BaLaCuBO5 (P4bm): theory against experiment

Lattice constant c: experiment: 7.505 Å (diffraction) | calculated: DFT (r2SCAN) 7.556 Å; DFT-PBEsol 7.5 Å
Volume: experiment: 12.96 Å³/atom (diffraction) | calculated: SevenNet-l3i5 (machine-learned potential) 13.37 Å³/atom; DFT (r2SCAN) 12.97 Å³/atom; PET-OMat-S (machine-learned potential) 13.39 Å³/atom; DFT-PBEsol 12.68 Å³/atom
Lattice constant a: experiment: 5.574 Å (diffraction) | calculated: DFT (r2SCAN) 5.558 Å; DFT-PBEsol 5.517 Å